Calculated properties

CuInSnO4 (space group #26), 2.5 GPa
functional: DFT (PBEsol)
volume: 11.7 Å³/atom

cubic CsPbF3, under biaxial strain of +1% in the (001) plane
functional: MACE-MPA-0 (machine-learned potential)
volume: 24.0 Å³/atom
experiment: unstrained CsPbF3 (Pm-3m): volume 22.12 Å³/atom (diffraction)

YHf2Ta (space group #25)
functional: optB88-vdW
density of states within about 0.2 eV of the Fermi level: 0.991 states/eV per atom
mean Fermi velocity: 2.733 10⁵ m/s

MgCd2PbO4 (space group Amm2)
functional: HSE06@PBE
calculated smallest direct gap: 2.527 eV